How well do first-principles methods describe brownmillerite Sr2In2O5 (Ima2)?

### Volume
| source | value | notes |
|---|---|---|
| hybrid DFT (HSE06) | 15.55 Å³/atom | calculated |
| SevenNet-0 (machine-learned potential) | 16.16 Å³/atom | calculated |
| DFT (PBE) | 16.15 Å³/atom | calculated |
| DFT (r2SCAN) | 15.6 Å³/atom | calculated |
| r2SCAN+rVV10 | 15.43 Å³/atom | calculated |
| SevenNet-l3i5 (machine-learned potential) | 16.16 Å³/atom | calculated |
| HSEsol | 15.12 Å³/atom | calculated |
| MACE-MPA-0 (machine-learned potential) | 16.16 Å³/atom | calculated |
| SG4 | 15.54 Å³/atom | calculated |
| MACE-MPA-0+D3(BJ) (machine-learned potential) | 15.8 Å³/atom | calculated |
| r2SCAN+D3(BJ)+SOC | 15.44 Å³/atom | calculated |
| DFT (PBEsol) | 15.42 Å³/atom | calculated |
| PBEsol+D3(BJ) | 15.35 Å³/atom | calculated |
| PBE+D3 | 16.16 Å³/atom | calculated |
| experiment | 15.46 Å³/atom | diffraction |